First-principles data

[PBE] PtCu4 in Immm, #71, (001)-oriented surface, 19.7 Å film: mean distance to the nearest neighbour = 2.552 Å, distance between the film's outermost nuclei = 18.36 Å, shortest distance between two atoms = 2.528 Å
[PBE] niobium (Nb) in Im-3m, #229, (001)-oriented surface, 6.6 Å film: density of states within about 0.2 eV of the Fermi level = 1.826 states/eV per atom
[PBEsol] SbInSe2Te, nanosheet (remark: doubtful): ionization potential = 4.73 eV
[MACE-MPA-0 (machine-learned potential)] In2SiGeO7 in Cm, #8: energy of formation = -2.10 eV per atom
[PBE] R8 Ge in R-3, As substituting for Ge (site 2 of 2), 1 in 32: density of states within about 0.4 eV of the Fermi level = 0.192 states/eV per atom
[r²SCAN+D4] stishovite (SiO2) in P42/mnm, (001) surface, 4.0 Å film (remark: doubtful: it includes the strain energy of another functional's geometry): surface energy = 3.51 J/m² [measured: SiO2 (phase not stated): mean surface energy 0.287 J/m² (surface free energy in vacuo)]
[r2SCAN] MnFe2Co2Ni7 in Pmmm, #47, Cu-for-Ni substitution (Cu_Ni) (site 2 of 5), 14.3% Cu: density of states within about 0.4 eV of the Fermi level = 0.547 states/eV per atom, spin polarisation near the Fermi level = -45.42 %, net spin moment of the cell = 17.25 μB, largest spin moment on one atom = 3.625 μB
[revTPSS] 2H-aluminum phosphide: calculated widest gap near the Fermi level = 2.035 eV, calculated gap between filled and empty levels = 2.035 eV [measured: AlP (F-43m): band gap 2.45 eV (300 K, indirect absorption edge)]